DFT results

CaMgSe2 (R-3m)
functional: DFT (PBEsol)
calculated E_g (direct): 2.641 eV

CuPt-ordered InAlP2, pressure: 1.5 GPa
functional: hybrid DFT (HSE06)
calculated E_g (direct): 2.543 eV
experiment: Al0.5In0.5P (alloy, F-43m): smallest direct gap 2.61 eV (film, 6e+17 carriers per cm³, p-type cladding layer in laser structure, photoreflectance)

MgZn2O3 (I4/mmm)
functional: evGW@r2SCAN
calculated E_g (direct): 5.284 eV
experiment: MgZn2O3 (alloy, P63mc): band gap 3.99 eV (film, optical transmission)

Rb2Pt (Fm-3m), keeping the Cs2Pt lattice
functional: DFT (LDA)
calculated E_g (direct): 1.456 eV

Na3SbS4 (I-43m)
functional: M05-2X
calculated E_g (direct): 5.927 eV

rock-salt CsF (Fm-3m), -0.8% uniaxial strain along [001]
functional: rSCAN
calculated E_g (direct): 6.137 eV

alpha-SrSiO3 (C2/c), +1.6% biaxial strain in the (100) plane, other dimensions held
functional: DFT (PBEsol)
calculated E_g (direct): 4.597 eV

In2Ga2AsP3 (R3m), pressure: 0.5 GPa
functional: r2SCAN0
calculated E_g (direct): 1.648 eV

Au3VS2Te2 (Cmm2)
functional: M06
calculated E_g (direct): 1.930 eV

NaAlS2 (R-3m)
functional: hybrid DFT (HSE06)
calculated E_g (direct): 2.053 eV
hole effective mass (harmonic mean over directions): 0.736 m_0

gamma-CuBr (F-43m)
functional: GW (G₀W₀@HSE06)
calculated E_g (direct): 2.313 eV
experiment: optical gap 2.96 eV (Z1)

SnO (P6_3mc)
functional: DD-RSH-CAM
calculated E_g (direct): 2.557 eV
experiment: SnO (P4/nmm): smallest direct gap 2.27 eV

ZrS3 (P2_1/m), under uniaxial strain of +2% in the [100] direction, other dimensions fixed
functional: HSE06+D3
calculated E_g (direct): 2.012 eV
total energy per atom referenced to zero strain: 2.378 meV per atom
applied uniaxial stress (σ > 0 for tension): 1.889 GPa
experiment: unstrained ZrS3 (ZrSe3 type, P21/m): smallest direct gap 2.57 eV (single crystal, E perpendicular to b, optical absorption)

HfO2 (Pca21)
functional: DD-RSH-CAM
calculated E_g (direct): 7.387 eV
experiment: HfO2 (phase not stated): smallest direct gap 5.9 eV

HgZn3STe3 (R3m)
functional: HISS
calculated E_g (direct): 0.869 eV
hole effective mass (harmonic mean over directions): 0.253 m_0

BS (P-3m1), keeping the BSe lattice
functional: DFT (r2SCAN)
calculated E_g (direct): 2.872 eV